DFT results

## Fe2TeO6 in P42/mnm
DFT (r2SCAN) results
maximum local spin moment: 4.110 μB
measured: ordered moment = 4.19 μB (powder, for Fe, 4.2 K, neutron diffraction)

## Rb2MnSe2 in Ibam
DFT (LDA) results
maximum local spin moment: 4.624 μB

## AgCoSi$_2$O$_6$ in C2/c
PBE+U results
maximum local spin moment: 2.740 μB

## KMnTiF7 in Cmcm
PBE+U results
maximum local spin moment: 4.670 μB